Simulation summary

Q: What does PET-OMat-S (machine-learned potential) give for C1 Mo1 Ti1 in P3m1?
A: The elastic constant C44 is 63.94 GPa.

Task: estimate the HSE06 hybrid DFT result for Nb1 O5 V1 in Cm.
Answer: calculated direct band gap 3.554 eV

Q: What does DFT (PBE) give for Cs1 Te3 Y1 Zn1 in Cmcm?
A: The formation energy per atom is -1.12 eV atom⁻¹.

Q: What does MS2 give for V_Ga⁰ in ordered Ga₀.₅Al₀.₅P in P4̄m2 (simulation box of 32 atoms)?
A: The net magnetic moment of the simulation cell (spin only) is 3 μB and the maximum site-projected spin moment is 0.227 μB.

Q: What does r2SCAN+D3(BJ) give for In_Nb (site 1 of 2) in monoclinic NbTe₂ (1-in-9 replacement)?
A: The energy of substitution is 2.38 eV.

Task: estimate the DFT (PBE) result for Ag1 Cd3 Ni2 Pt1 Sn3 in Pm.
Answer: average distance d_avg from Pt to the 10 nearest atoms 2.877 Å and average distance d_avg from Ag to the 10 nearest atoms 2.878 Å

Task: estimate the SCAN result for a neutral B interstitial in CaB6 in Pm-3m (56-atom cell, B-rich) (remark: doubtful: it includes the strain energy of another functional's geometry).
Answer: formation energy E_f 3.68 eV

Task: estimate the r2SCAN+D4 result for V_Cl⁰ (site 6 of 7) in ordered BaI₀.₂₅Cl₁.₇₅ in Pm (simulation box of 24 atoms).
Answer: net magnetic moment of the simulation cell (spin only) 1 μB and maximum site-projected spin moment 0.041 μB

Task: estimate the EAM (force field) result for Ag1 Cu1 in R3̄m.
Answer: mean atomic volume 14.9 Å^3/atom

Q: What does vdW-DF2 give for the (110) surface of rock-salt PbTe in Fm-3m (6.9 Å film)?
A: The workfunction is 4.54 eV.
Experimentally, PbTe (cubic, Fm-3m) has a work function of 5 eV (298 K).

Task: estimate the RPBE result for Cl substituting for Se in GeSe2 in I-42d (1 in 16) (remark: doubtful: it includes the strain energy of another functional's geometry).
Answer: energy of substitution 0.13 eV

Q: What does PET-OMat-S (machine-learned potential) give for a 2D sheet of 1T-VTe₂ in P3̄m1 (1 layer thick) (remark: doubtful: it includes the strain energy of another functional's geometry)?
A: The formation energy per atom is -0.32 eV atom⁻¹.

Q: What does PET-OMat-S (machine-learned potential) give for PbCdSeTe in R3m?
A: The isotropic shear modulus μ (Hill approximation) is 15.28 GPa, the Young's modulus (Voigt–Reuss–Hill average) is 41.22 GPa, the elastic constant C11 is 67.41 GPa, the elastic constant C12 is 36.29 GPa, the elastic constant C13 is 34.93 GPa and the elastic constant C33 is 61.80 GPa.

Q: What does HSE06@PBE give for the (010) surface of Ge2SiN4 in P21/m (7.6 Å film)?
A: The calculated direct band gap is 2.173 eV.

Q: What does HSE06 hybrid DFT give for a (112̄0)-oriented surface of Ge3 S1 Se1 Te1 in P3m1 (d_slab = 9.9 Å)?
A: The EA is 3.97 eV.

Task: estimate the revPBE result for Bi substituting for Ti in Ti2HfCN2 in Immm (under -0.8% of biaxial strain in the (100) plane (on the ordered crystal's own axes), 25% Bi).
Answer: density of states within about 0.4 eV of the Fermi energy 0.335 states/eV per atom

Task: estimate the DFT-LDA result for zinc blende InSb.
Answer: mean atomic volume 33.7 Å^3/atom
Experiment gives it a volume of 34.12 Å³/atom (diffraction).

Task: estimate the HSE06@PBE result for ordered Mg₀.₅Zn₀.₅H₂O₂ in P2/m.
Answer: calculated energy gap 5.06 eV

Q: What does DFT (PBE) give for Ta_Zr in ordered PbZr₀.₅Ti₀.₅O₃ in Pmm2 (1-in-4 replacement)?
A: The a-axis lattice constant is 4.039 Å, the lattice constant b is 8.028 Å, the lattice constant c is 4.343 Å, the average bond length at the dopant site (5 nearest neighbors) is 1.978 Å and the change in average atomic volume is -2.344 %.

Task: estimate the DFT (PBEsol) result for a (112̄0)-oriented surface of delta-WN in P6̄m2 (d_slab = 8.5 Å).
Answer: surface energy σ 2.03 J/m²

Q: What does DFT (PBEsol) give for HfSiC2 in R3m?
A: The mean atomic volume is 13.0 Å^3/atom.

Q: What does DFT (PBE) give for C2 N3 Nb6 Si1 in Amm2?
A: The formation energy per atom is -0.52 eV atom⁻¹.

Q: What does DFT-LDA give for a (110)-oriented surface of Al1 Co1 Cu1 in I4mm (d_slab = 10.0 Å) (remark: doubtful: it includes the strain energy of another functional's geometry)?
A: The surface energy σ is 2.15 J/m².

Task: estimate the HSE06 hybrid DFT result for a (112̄0)-oriented surface of ordered In₀.₅Ga₀.₅As in P3m1 (d_slab = 8.3 Å).
Answer: EA 3.61 eV